Compound  Space group  Theory  Formation energy [eV per atom]  lab value
barium silicide  P63mc  SOGGA  -0.4  BaSi2 (Pnma): formation enthalpy = -140 kJ/mol (powder, Knudsen effusion vapour pressures)